Computed values

Task: estimate the BEEF-vdW result for KAuSe [Cmcm].
Answer: computed electronic band gap 1.80 eV

Task: estimate the HSE06 result for TiPd4 [I4/m].
Answer: computed electronic band gap 0.00 eV

Q: What does HSE06 give for Cs2SeF2Cl4 [I4/mmm] (+1.5% uniaxial strain along [110])?
A: The atomic volume is 30.8 A^3/atom.

Q: What does r2SCAN+rVV10 give for ordered HfS$_{1.25}$Se$_{0.75}$ [Pm]?
A: The computed E$_{g}$^dir is 1.054 eV.

Task: estimate the PET-OMAD-S (machine-learned potential) result for ordered Si$_{0.5}$Ge$_{0.125}$Sn$_{0.375}$ [R3m] (+2% biaxial strain in the (0001) plane, other dimensions held).
Answer: total energy per atom referenced to zero strain 8.013 meV per atom and mean in-plane stress (negative in compression) 2.437 GPa

Q: What does PBEsol give for ordered Sc$_{0.5}$In$_{0.5}$N [P3m1] (at 8 GPa)?
A: The atomic volume is 13.9 A^3/atom.

Q: What does PBEsol give for rhombohedral KNbO$_{3}$?
A: The length of lattice vector a is 5.656 angstrom, the c lattice constant is 6.945 angstrom, the D$_{calc}$ is 4.659 g/cm3 and the average nearest-neighbor distance is 2.073 angstrom.
Experimentally, KNbO3 (distorted perovskite, Amm2) has a density of 4.62 g/cm³.

Q: What does r2SCAN+D3(BJ) give for yellow HgI$_{2}$ [Cmc2$_{1}$] (at 0.5 GPa)?
A: The atomic volume is 38.4 A^3/atom.
Measurements on HgI2 (Cmc21) at ambient pressure find a volume of 40.75 Å³/atom (diffraction).

Task: estimate the HSE06 result for Zn$_{3}$HgW$_{2}$O$_{8}$ [P1] (+1.2% uniaxial strain along [001]).
Answer: computed E$_{g}$^dir 2.075 eV

Task: estimate the PBEsol result for Ti3Pt [P63/mmc].
Answer: formation energy -0.50 eV per atom

Q: What does r2SCAN give for SrS$_{2}$ [C2/c]?
A: The lowest ω$_{opt}$(Γ) (< 0 if imaginary) is 91.28 cm-1, the κ$_{l}$,avg (300 K) is 3.642 W/mK and the mean κ$_{lat}$ of the monoisotopic crystal at T = 300 K is 3.659 W/mK.

Q: What does r2SCAN+SOC give for YTaC2 [R-3m]?
A: The density of electronic states g(E) within roughly 0.2 eV on either side of the Fermi level is 0.146 states/eV per atom.

Task: estimate the r2SCAN+D3(BJ) result for SbNS$_{2}$F$_{6}$ [C2/m] (at 3 GPa) (remark: doubtful).
Answer: c lattice constant 5.148 angstrom
When SbNS2F6 (C2/m) is measured, a = 9.74, b = 6.644, c = 5.334 Å (single crystal, 183.2 K, single-crystal X-ray diffraction, on the paper's own axes).

Task: estimate the HISS result for Sr$_{2}$LaBiO$_{6}$ [R$\bar{3}$] (remark: without LO-TO splitting).
Answer: highest Γ-point phonon frequency 693 cm-1

Q: What does RPA@r2SCAN give for Ti2ZnGe [P4/mmm]?
A: The formation energy is -0.41 eV per atom.

Task: estimate the PBEsol result for In$_{3}$GaN$_{3}$Sb [Pm].
Answer: Debye temperature from elastic constants 268.9 K